{"formula": "MgVO3", "sg": "Cmcm", "case": "+0.8% biaxial strain in the (100) plane", "xc": "PBEsol+DMFT", "maximum long-time d-shell magnetic moment in the paramagnetic phase [Bohr magnetons]": 1.012, "largest equal-time local magnetic moment of any d shell [Bohr magnetons]": 1.586}
{"formula": "Si", "sg": "Ia-3", "case": "-1.2% uniaxial strain along [111]", "xc": "vdW-DF3-opt1", "volume [Å³ per atom]": 18, "observed": "unstrained Si (Ia-3): volume 18.26 Å³/atom (diffraction)"}
{"formula": "Zr₄PdAu intermetallic", "sg": "P4/mmm", "xc": "LDA", "ΔHf [eV per atom]": -0.5}
{"formula": "SrMg₂InZn intermetallic", "sg": "I4mm", "xc": "LDA", "electronic density of states near the Fermi level (within about 0.2 eV) [states/eV per atom]": 0.609}
{"formula": "F2 Mg1 S1 Sr1", "sg": "P4mm", "xc": "PBEsol", "lowest zone-centre optic mode frequency (negative when imaginary) [cm⁻¹]": 130.5, "mean phonon thermal conductivity κph at a temperature of 300 K [W m⁻¹ K⁻¹]": 6.811, "lattice thermal conductivity κ⊥ (normal to c) at 300 K [W m⁻¹ K⁻¹]": 7.468, "lattice thermal conductivity parallel to c (300 K) [W m⁻¹ K⁻¹]": 5.497, "isotopically pure lattice thermal conductivity κ_pure at 300 K, averaged over x, y and z [W m⁻¹ K⁻¹]": 6.848, "orientationally averaged electronic relative permittivity εr,∞": 3.315}
{"formula": "iridium palladium nickel germanide IrPd₂NiGe₂", "sg": "P4̄m2", "xc": "vdW-DF-cx", "ΔHf [eV per atom]": -0.4}
{"formula": "Cd5 S1 Te4", "sg": "Imm2", "xc": "r2SCAN", "ΔHf [eV per atom]": -0.6}
{"formula": "sodium mercury indium telluride Na₃Hg₂In₃Te₈", "sg": "P4̄", "xc": "PBEsol", "remark": "without LO-TO splitting", "maximum zone-center phonon frequency (no LO-TO splitting) [cm⁻¹]": 180}
{"formula": "Ga6 O12 Sr4 Te1", "sg": "I4̄3m", "xc": "LC-ωPBE", "volume [Å³ per atom]": 19}
{"formula": "ZrGeO4", "sg": "Cmmm", "case": "-0.8% biaxial strain in the (010) plane", "xc": "HSE06", "calculated minimum direct band gap [eV]": 3.230, "energy difference ΔE with respect to the unstrained lattice [meV per atom]": 3.325, "direction-averaged in-plane stress σip (positive for tension) [GPa]": -5.828}
{"formula": "Pb2Zn2Se3Te", "sg": "Pm", "xc": "PET-OMAD-S (machine-learned potential)", "Hill-averaged shear modulus GH [GPa]": 15.74, "Young's modulus E in the Hill approximation [GPa]": 41.80, "Poisson's ratio (Voigt–Reuss–Hill average)": 0.328, "polycrystalline longitudinal sound velocity [km/s]": 3.019, "vt (polycrystal) [km/s]": 1.527, "θD from elastic constants [K]": 167.9}
{"formula": "VRu₂Zn intermetallic", "sg": "P4/mmm", "xc": "HSE03", "electronic density of states near the Fermi level (within about 0.2 eV) [states/eV per atom]": 0.525, "average Fermi velocity [10⁵ m/s]": 4.327}
{"formula": "InGa2P3", "sg": "Cmc21", "case": "+2.4% biaxial strain in the (100) plane, other dimensions held", "xc": "r2SCAN", "remark": "doubtful", "low-frequency dielectric constant": 12}
{"formula": "Li4Ag4SeS3", "sg": "Cm", "xc": "r2SCAN", "remark": "doubtful", "low-frequency dielectric constant": 12}
{"formula": "hexagonal Y₂O₃", "sg": "P3̄m1", "case": "biaxial ε∥ = +1.6%, (0001) plane", "xc": "PET-MAD-S 1.6 (machine-learned potential)", "energy difference ΔE with respect to the unstrained lattice [meV per atom]": 6.166, "direction-averaged in-plane stress σip (positive for tension) [GPa]": 4.401}
{"formula": "FeCo₄Ga₃ intermetallic", "sg": "P4/mmm", "xc": "PBEsol+SOC", "calculated electronic band gap [eV]": 0.0}
{"formula": "scandium gallium aluminum nitride ScGa₂AlN₄", "sg": "Pmm2", "xc": "PBEsol on HSE06 bands+SOC", "directionally averaged electron mobility at 300 K [cm² V⁻¹ s⁻¹]": 825.6, "μe along the stress axis at 300 K [cm² V⁻¹ s⁻¹]": 863.1, "average μe perpendicular to the stress direction at T = 300 K [cm² V⁻¹ s⁻¹]": 806.8, "directionally averaged hole mobility at 300 K [cm² V⁻¹ s⁻¹]": 23.95, "μp (∥ stress, 300 K) [cm² V⁻¹ s⁻¹]": 37.76, "mean hole mobility transverse to the applied stress at 300 K [cm² V⁻¹ s⁻¹]": 17.04}
{"formula": "SrScPt2Zn", "sg": "I-4m2", "xc": "r2SCAN", "calculated electronic band gap [eV]": 0.0}
{"formula": "lead copper oxide PbCu₂O₃", "sg": "Cmmm", "xc": "MACE-MPA-0 (machine-learned potential)", "lowest zone-centre optic mode frequency (negative when imaginary) [cm⁻¹]": -152.4}
{"formula": "LiSe", "sg": "P-1", "xc": "HSE06", "lattice constant a [Å]": 4.376, "b [Å]": 4.504, "c lattice constant [Å]": 5.353, "ρ [g/cm³]": 3.396, "average nearest-neighbour interatomic distance [Å]": 2.499}
{"formula": "Sc₃CuGa₅ intermetallic", "sg": "P6̄2m", "xc": "r2SCAN", "electrical resistivity at 300 K [micro-ohm cm]": 43}
{"formula": "C40 CrSi₂", "case": "+3% [112̄0] uniaxial strain", "xc": "DD-r²SCANH", "calculated electronic band gap [eV]": 0.8, "observed": "unstrained CrSi2 (P6222): band gap 0.3 eV (approximate value)"}
{"formula": "cadmium antimonide CdSb₂", "sg": "P3̄m1", "xc": "PBEsol", "ρ0λ within the basal plane [10⁻¹⁶ Ω m²]": 12.11, "bulk resistivity × MFP, c direction [10⁻¹⁶ Ω m²]": 12.42}
{"formula": "cadmium mercury zinc selenide CdHg₂Zn₂Se₅", "sg": "R3m", "xc": "PBEsol", "c44 [GPa]": 15.83, "Poisson's ratio (Voigt–Reuss–Hill average)": 0.354, "polycrystalline longitudinal sound velocity [km/s]": 3.452, "vt (polycrystal) [km/s]": 1.642, "θD from elastic constants [K]": 185.6}